First-principles data

formula  space group  experiment  theory  result
P$_{4}$ON$_{6}$  Pc, monoclinic  -  HSE06 hybrid DFT  calculated minimum direct energy gap 6.04 eV; calculated E$_{g}$ (with SOC) 5.89 eV
huntite-type LuAl$_{3}$(BO$_{3}$)$_{4}$  -  -  HSE06 hybrid DFT  calculated minimum direct energy gap 7.78 eV; calculated E$_{g}$ (with SOC) 7.70 eV
ZrW2O8  Pmn21  ZrW2O8 (P213): band gap = 4.0 eV; ZrW2O8 (P213): band gap = 4.0 eV (powder)  HSE06 hybrid DFT  calculated minimum direct energy gap 5.13 eV; calculated E$_{g}$ (with SOC) 4.93 eV; calculated E$_{g}$^dir (with SOC) 5.11 eV
ordered Ga$_{0.5}$Al$_{0.5}$F$_{2}$  C2/m, monoclinic  -  HSE06 hybrid DFT  calculated minimum direct energy gap 4.77 eV; calculated E$_{g}$ (with SOC) 4.48 eV